First-principles data

crystal & symmetry & case & method & remark & result & measured \\
\hline
Mo$_{3}$Au & No. 223 & - & DFT (r2SCAN) & - & density ρ 12.69 g cm⁻³; mean NN distance 2.587 angstrom; cell parameter a 5.026 angstrom; mean Mo-site bond distance (CN = 14) 2.920 angstrom & - \\
Co$_{2}$Ni$_{2}$Cu$_{3}$ & No. 44 & - & vdW-DF2 & - & electronic density of states near the Fermi level (within about 0.2 eV) 1.057 states/eV per atom; electron spin polarization in an energy window around E$_{F}$ -67.76 %; largest on-site spin moment 1.531 μB & - \\
ScInS$_{2}$ & No. 160 & at 3 GPa & hybrid DFT (HSE06) & - & calculated energy gap 0.65 eV & - \\
BaNiGe$_{3}$ & No. 107 & - & DFT (r2SCAN) & - & electronic density of states near the Fermi level (within about 0.2 eV) 0.359 states/eV per atom & - \\
Cs$_{4}$RbKP$_{2}$ & No. 189 & - & hybrid DFT (HSE06) & - & E$_{form}$ -0.17 eV per atom & - \\
Sn$_{4}$Ge$_{2}$Se$_{3}$Te$_{3}$ & No. 10 & -0.5% biaxial strain in the (001) plane & DFT (r2SCAN) & - & maximum first-shell Sn–neighbour separation r$_{max}$ 3.167 angstrom; perpendicular strain ε$_{⊥}$ along the (001) normal 0.469 % & - \\
PbGeO3 & Pmmn & - & hybrid DFT (HSE06) & - & calculated direct gap E$_{g}$,dir 3.817 eV; harmonic mean of the directional hole effective masses 1.081 m_e; median of the optical transition energies 8.032 eV & - \\
CaAg$_{2}$S$_{2}$ & No. 164 & at 5 GPa & DFT (PBEsol) & - & volume per atom 18.7 Å³/atom & - \\
LiMgPtSb & No. 216 & - & WC & - & electronic density of states near the Fermi level (within about 0.2 eV) 0.127 states/eV per atom & - \\
ScZr8 & P6/mmm & - & r2SCAN+SOC & - & electronic density of states near the Fermi level (within about 0.2 eV) 0.591 states/eV per atom & - \\
Cd$_{4}$MgBeSe$_{4}$Te$_{2}$ & No. 25 & at 3 GPa & MACE-MPA-0 (machine-learned potential) & - & volume per atom 27.6 Å³/atom & - \\
Fe$_{2}$Ag$_{3}$Ge & No. 194 & - & DFT (r2SCAN) & - & total magnetic moment per atom 1.05 μB per atom & - \\
Ti$_{4}$Ga$_{3}$Al & No. 25 & - & DFT (r2SCAN) & - & calculated energy gap 0.00 eV & - \\
Na$_{3}$TaSe$_{4}$ & No. 121 & - & PET-OMAD-S (machine-learned potential) & - & E$_{form}$ -0.89 eV per atom & - \\
MgNa$_{2}$SiSe$_{4}$ & No. 121 & - & PET-OMat-S (machine-learned potential) & - & lowest optical phonon frequency at Γ (imaginary shown as negative) 56.38 cm-1 & - \\
SrPtGa$_{6}$ & No. 123 & - & DFT (r2SCAN) & - & volume per atom 19.4 Å³/atom & - \\
ZrSn2S4Se2 & Cm & - & CAM-B3LYP & - & calculated direct gap E$_{g}$,dir 4.548 eV & - \\
Cu2ZnGeS3Te & P1 & at 6 GPa & hybrid DFT (HSE06) & - & calculated direct gap E$_{g}$,dir 1.208 eV & - \\
Ge$_{3}$Si$_{7}$ & No. 8 & - & AM05 & doubtful: it includes the strain energy of another functional's geometry & E$_{form}$ 0.02 eV per atom & - \\
NiCu$_{2}$ & No. 63 & - & AM05 & - & volume per atom 11.0 Å³/atom & - \\
ZrMn$_{6}$GaSn$_{5}$ & No. 187 & on the lattice of ZrMn6GaPb5 & DFT (PBEsol) & - & total magnetic moment per atom 1.02 μB per atom & - \\
Y2CrAlO6 & P4/mmm & - & r2SCAN+rVV10 & not the ground state & E$_{form}$ -3.30 eV per atom & - \\
Se$_{2}$S & No. 5 & - & HSE06+D3 & doubtful: it relaxed to a cell whose proportions differ from the given one's by over 8% & volume per atom 29.3 Å³/atom & - \\
Zn$_{2}$SiO$_{4}$ phase II & - & at 5 GPa & hybrid DFT (HSE06) & - & cell parameter a 6.968 angstrom; unit-cell parameter c 6.417 angstrom; density ρ 4.750 g cm⁻³; mean NN distance 1.721 angstrom; minimum first-shell distance around Zn 1.953 angstrom; maximum first-shell Zn–neighbour separation r$_{max}$ 1.954 angstrom & Zn2SiO4 (I-42d) at ambient pressure: a = 7.007, c = 6.464 Å (diffraction structure refinement); Zn2SiO4 (willemite, R-3) at ambient pressure: density 3.9 g/cm³ \\
Sc$_{2}$CoGaGe & No. 12 & -1.5% uniaxial strain along [100] & hybrid DFT (HSE06) & - & calculated energy gap 0.00 eV & - \\
MgZn$_{7}$O$_{8}$ & No. 8 & - & DFT (r2SCAN) & - & E$_{form}$ -1.82 eV per atom & - \\
LuTaN$_{2}$ & No. 194 & - & MS2 & doubtful: the cell isn't fully relaxed & E$_{form}$ -1.59 eV per atom & - \\
BaPdBi2 & Cmcm & on the lattice of BaPdSb2 & vdW-DF-cx & - & calculated energy gap 0.00 eV & - \\
CuV2O6 & P-1 & -2% uniaxial strain along [001] & hybrid DFT (HSE06) & - & volume per atom 13.0 Å³/atom & - \\
CaIn$_{2}$SiO$_{6}$ & No. 9 & - & DFT (PBEsol) & - & electron effective mass m* 0.34 m_e & - \\
CrZrN$_{2}$ & No. 12 & spins parallel & DFT (r2SCAN) & - & electronic density of states near the Fermi level (within about 0.4 eV) 0.333 states/eV per atom; electron spin polarization in an energy window around E$_{F}$ 8.11 %; largest on-site spin moment 2.716 μB & - \\
andalusite (Al$_{2}$SiO$_{5}$) & - & at 8 GPa & hybrid DFT (HSE06) & - & calculated direct gap E$_{g}$,dir 7.036 eV; median of the optical transition energies 15.71 eV & Al2SiO5 (andalusite, Pnnm) at ambient pressure: band gap 9.2 eV (300 K, normal-incidence specular reflectance) \\